Calculated properties

PET-OMAD-S (machine-learned potential) run on ordered Si0.5Sn0.5 (P6_3/mmc) finished: volume = 26.8 Å³/atom
GGA-PBE run on rutile GeO2 (P42/mnm) finished: volume = 9.8 Å³/atom [expt.: volume = 9.26 Å³/atom (diffraction)]
DFT-LDA run on Mo3AlC2 MAX phase finished: volume = 12.0 Å³/atom
MACE-MPA-0 (machine-learned potential) run on BaSrFeBiSe6 (F-43m) finished: volume = 28.9 Å³/atom
MACE-MPA-0 (machine-learned potential) run on ordered Al0.5Ga0.5As (Cm) finished: volume = 23.6 Å³/atom
SevenNet-0 (machine-learned potential) run on NbSi7C8 (Cm) finished: volume = 10.9 Å³/atom
GGA-PBEsol run on Cd2ZnSeTe2 (P3m1), +1.6% biaxial strain in the (10-10) plane finished: volume = 30.5 Å³/atom
GGA-PBE run on Cr3Mn3Zn2C2 (P-4m2) finished: volume = 11.6 Å³/atom
LDA+U run on LiBiV4O12 (P-1), P = 5 GPa finished: volume = 10.8 Å³/atom
MACE-MPA-0 (machine-learned potential) run on CsYOS (Pmm2) finished: volume = 30.8 Å³/atom
GGA-PBE run on Cu2ZrWO6 (R-3) finished: volume = 11.5 Å³/atom
RPBE run on In2NP (P3m1) finished: volume = 22.0 Å³/atom
LAK run on PbZrO3 (Amm2), -0.8% biaxial strain in the (001) plane finished: volume = 15.0 Å³/atom [expt.: unstrained PbZrO3 (Amm2): volume = 14.36 Å³/atom (diffraction)]
GGA-PBEsol run on InGaAlN3 (P3m1), ε_[11-20] = +3.6%, uniaxial finished: volume = 12.6 Å³/atom
WC run on beta-silicon nitride (P6_3/m) finished: volume = 10.6 Å³/atom [expt.: volume = 10.39 Å³/atom (200 K, diffraction)]
r2SCAN meta-GGA run on CdMg3S2Te2 (Cmm2) finished: volume = 28.2 Å³/atom
GGA-PBEsol run on CaTi2S4 (Imma) finished: volume = 20.7 Å³/atom
GGA-PBE run on GeSi2O6 (C2), ε_[100] = +2%, uniaxial finished: volume = 13.8 Å³/atom
GGA-PBEsol run on Sn4Ge2SeTe5 (P3m1), -3% biaxial strain in the (0001) plane finished: volume = 27.9 Å³/atom
MACE-MPA-0 (machine-learned potential) run on BaPbZrSnO6 (Pmmm) finished: volume = 14.7 Å³/atom
GGA-PBEsol run on carrollite (copper cobalt sulfide), P = 1.5 GPa finished: volume = 14.4 Å³/atom [expt.: CuCo2S4 (Fd-3m) at ambient pressure: volume = 15.14 Å³/atom (diffraction)]
PET-OMAD-S (machine-learned potential) run on In3P2As (P-3m1) finished: volume = 21.1 Å³/atom
PBE+D3(BJ) run on Mo3ReS6Se2 (P-6m2) finished: volume = 17.9 Å³/atom
rVV10 run on MgCu2 (Fd-3m) finished: volume = 14.7 Å³/atom [expt.: volume = 14.42 Å³/atom (diffraction)]